DFT results

[r²SCAN+rVV10] Cs5S2Cl (I4/mcm): volume = 38.5 Å³ per atom
[r2SCAN] PtIrV₄B₄ (Immm, orthorhombic): volume = 10.2 Å³ per atom
[r²SCAN+rVV10] VTa₄C₅ (I4/m, tetragonal): volume = 10.8 Å³ per atom
[r²SCAN+U] CoF2 (I-42d): volume = 22.5 Å³ per atom; vs expt.: CoF2 (P42/mnm): volume 11.68 Å³/atom (diffraction)
[r²SCAN+rVV10] La2RhI2 (R-3m): volume = 34.5 Å³ per atom
[r²SCAN+U+rVV10] VKBr₃ (Imma, orthorhombic): volume = 28.2 Å³ per atom
[r²SCAN+U] MnS2O7 (C2): volume = 13.0 Å³ per atom
[PBE] Li9CuO2(O2)4 (C2/m): volume = 8.6 Å³ per atom
[PBE] elpasolite InKRb₂F₆: volume = 20.1 Å³ per atom; vs expt.: volume 18.78 Å³/atom (298 K, diffraction)
[r²SCAN+U] TiO₂H (Pmn2₁, orthorhombic): volume = 8.8 Å³ per atom
[r2SCAN] RuCo₂Li₃O₆ (C2/m, monoclinic): volume = 8.5 Å³ per atom
[r2SCAN] Fe₆Ge₂P (P-62m, hexagonal): volume = 12.0 Å³ per atom
[r2SCAN] Be₂CuFe₃Si₂ (P-4m2, tetragonal), spin-unpolarized: volume = 9.8 Å³ per atom
[r2SCAN] HgPbCs₂F₆ (Fm-3m, cubic): volume = 23.5 Å³ per atom
[HSE06] Li₂IBr (P3m1, trigonal): volume = 28.9 Å³ per atom
[r2SCAN] CoRe₃LaB₄ (P-1, triclinic): volume = 12.6 Å³ per atom
[r²SCAN+rVV10] NbTlCs₂Te₄ (I-42m, tetragonal): volume = 42.1 Å³ per atom
[r2SCAN] AlTiHf (P6₃/mmc, hexagonal): volume = 18.3 Å³ per atom
[r2SCAN] Tl₃Hg₃MgNa₂ (P6₃/mcm, hexagonal): volume = 25.8 Å³ per atom
[r²SCAN+rVV10] AgNaCl₄ (P-1, triclinic): volume = 25.0 Å³ per atom
[PBE] Mn₃CuLiO₁₂ (P1, triclinic): volume = 17.7 Å³ per atom
[r²SCAN+U] FeMo3O6 (Pc): volume = 11.8 Å³ per atom
[PBE] TiCeGeH (P4/nmm, tetragonal): volume = 16.9 Å³ per atom
[r²SCAN+rVV10] Zn₃KSb₂As (P4/nmm, tetragonal): volume = 24.4 Å³ per atom
[r²SCAN+U] FeRb₂F₄ (I4/mmm, tetragonal): volume = 17.4 Å³ per atom
[r²SCAN+D4] sulfuryl chloride (Fdd2, orthorhombic): volume = 21.3 Å³ per atom
[PBE] GdPdN (P4/nmm): volume = 15.8 Å³ per atom
[r2SCAN] NiCa₂Si₂ (C2/m, monoclinic), spin-unpolarized: volume = 20.1 Å³ per atom
[r²SCAN+rVV10] TlCu3S8 (R-3): volume = 17.5 Å³ per atom
[r2SCAN] VSeS (P3m1): volume = 20.0 Å³ per atom
[r2SCAN] AlPt₂Fe₂ (I4/mmm, tetragonal): volume = 13.7 Å³ per atom
[HSE06] tetragonal perovskite strontium stannate: volume = 13.2 Å³ per atom; vs expt.: SrSnO3 (Pnma): volume 13.13 Å³/atom (diffraction)